Calculated properties

When GeSi5C2 (space group Amm2) (at 4.5 GPa) is calculated with DFT (r2SCAN), the cell parameter a is 3.400 Å, the b is 6.902 Å, the length of lattice vector c is 9.974 Å, the density is 3.364 g/cm^3, the mean NN distance is 2.051 Å and the shortest Si–X distance (X in the first shell) is 1.967 Å.
We ran DFT (PBEsol) on ScAg2CsP2O8 (space group P-3m1) and found that its lowest optical-branch frequency at the BZ center (negative for an imaginary mode) is -189.6 cm^-1, its average ε∞ is 3.806, its orientationally averaged refractive index in the long-wavelength limit is 1.951 and its optical birefringence (extraordinary minus ordinary) is -0.034.
We ran GW (G0W0@r2SCAN) on hexagonal ZnTe (space group P63mc) and found that its calculated E_gap is 2.68 eV. As measured, ZnTe (P63mc) has a band gap of 2.3 eV (nanostructure, micro-photoluminescence of single nanowires at room temperature).
When WHfSSe3 (space group P3m1) is calculated with rev-vdW-DF2, the calculated E_gap is 0.00 eV.
We ran DFT (r2SCAN) on ordered Mg0.5Zn0.25Cd0.25Te (space group Pm) (+1.2% (001) biaxial strain) and found that its average volume per atom is 33.2 Å³/atom.
When BiRh2Fe2Ba2As3 (space group C2) is calculated with DFT (LDA), the mean density of states in a window of roughly ±0.2 eV centred on EF is 0.627 states/eV per atom.
We ran r2SCAN+rVV10 on V3TiC4 (space group Pmm2) and found that its mean density of states in a window of roughly ±0.2 eV centred on EF is 0.532 states/eV per atom.
When HfO2 (space group P42/nmc) (-1.2% (001) biaxial strain) is calculated with DFT (LDA), the calculated E_gap is 4.58 eV. Measurements on unstrained HfO2 (phase not stated) find a band gap of 5.68 eV.
When Mn3Si (space group Pm-3m) (on the lattice of Mn3Ge) is calculated with r2SCAN+rVV10, the mean density of states in a window of roughly ±0.2 eV centred on EF is 0.651 states/eV per atom, the Fermi velocity averaged over the Fermi surface is 2.559 10⁵ m/s, the electron spin polarization in an energy window around EF is -44.47 % and the maximum spin magnetic moment on a single atom is 3.205 μB. Experiment gives unstrained Mn3Si (D0_3, Fm-3m) an ordered moment of 0.19 μB (for Mn, 4.2 K, B/D sites).
When ordered Mo0.5W0.5Fe4 (space group Cmmm) is calculated with PET-OMat-S (machine-learned potential), the transverse wave speed cT in a polycrystalline solid is 2.771 km/s and the elastic Debye temperature θD is 399.8 K.
When InLaSe2 (space group R3m) is calculated with mTASK (remark: doubtful), the electron effective mass is 1.65 m_e.
We ran hybrid DFT (HSE06) on ordered NaMg0.5Zn0.5As (space group P-4m2) and found that its formation energy is -0.50 eV atom⁻¹.
We ran LAK on Rb3YBr6 (space group R-3) (remark: doubtful: it includes the strain energy of another functional's geometry) and found that its formation energy is -2.23 eV atom⁻¹.
When In2Mg2O5 (space group R3m) (+3% uniaxial deformation along [0001]) is calculated with hybrid DFT (HSE06), the calculated E_gap is 2.92 eV.
We ran DFT (PBEsol) on Ga3InN3Sb (space group Pm) and found that its average volume per atom is 16.7 Å³/atom.
We ran DFT (r2SCAN) on ZnCu2GeS3Te (space group Cm) and found that its lowest optical-branch frequency at the BZ center (negative for an imaginary mode) is 72.10 cm^-1.
When wurtzite ZnSe (space group P63mc) is calculated with DFT (LDA), the average volume per atom is 21.5 Å³/atom. In experiments on ZnSe (P63mc), the volume is 22.39 Å³/atom (diffraction).
We ran DFT (PBEsol) on Cu2MnZrSe4 (space group Fmm2) and found that its formation energy is -0.50 eV atom⁻¹.
We ran PET-OMAD-S (machine-learned potential) on PdCa3As4 (space group Immm) and found that its formation energy is -0.89 eV atom⁻¹.
When LaBa3 (space group Pmm2) is calculated with DFT (LDA), the mean density of states in a window of roughly ±0.2 eV centred on EF is 1.744 states/eV per atom.
We ran PET-OMAD-S (machine-learned potential) on InSc2N3 (space group P-3m1) and found that its bulk elastic modulus is 197 GPa.
When AlB2N3 (space group Imm2) (-0.5% uniaxial deformation along [010]) is calculated with DFT (r2SCAN), the average volume per atom is 7.2 Å³/atom.
When Sc3SbTe2 (space group Immm) is calculated with hybrid DFT (HSE06) (remark: without LO-TO splitting), the highest phonon wavenumber at q = 0 (without LO–TO splitting) is 229 cm^-1.
We ran PBE0-1/3 on ordered In0.8Ga0.2P0.4Sb0.6 (space group R3m) (+0.8% (0001) biaxial strain) and found that its calculated Eg (direct) is 1.037 eV, its elastic strain energy is 1.425 meV per atom and its ⟨σ∥⟩ (tension positive) is 0.960 GPa.
When LaNaSeS (space group C2/m) is calculated with DFT (PBEsol), the average ε∞ is 5.750 and the orientationally averaged refractive index in the long-wavelength limit is 2.398.
When RuBaSb (space group P4/nmm) is calculated with DFT (PBEsol), the average volume per atom is 27.1 Å³/atom.
We ran EAM (force field) on Al2NiMo (space group Fm-3m) and found that its average volume per atom is 15.2 Å³/atom.
When In3SbS3 (space group Cm) is calculated with hybrid DFT (HSE06), the average volume per atom is 31.5 Å³/atom.
We ran mBEEF on La3As2S (space group P-3m1) and found that its formation energy is -1.97 eV atom⁻¹.
When ordered InP0.25Sb0.75 (space group R3m) ((0001) biaxial strain, ε∥ = -4.5%, ε⊥ = 0) is calculated with optB86b-vdW, the mean density of states in a window of roughly ±0.2 eV centred on EF is 0.045 states/eV per atom.
We ran PBEsol+DMFT on Ni3SeO5 (space group R3) and found that its largest paramagnetic-state d-shell local moment at long times is 1.846 μB and its largest unscreened (instantaneous) d-shell local moment is 1.896 μB.
We ran DFT (r2SCAN) on VTl3O4 (space group Imm2) (-1.5% uniaxial deformation along [100]) and found that its cell parameter a is 5.792 Å, its b is 8.280 Å, its length of lattice vector c is 6.532 Å, its density is 7.718 g/cm^3, its mean NN distance is 2.013 Å and its shortest V–X distance (X in the first shell) is 1.707 Å.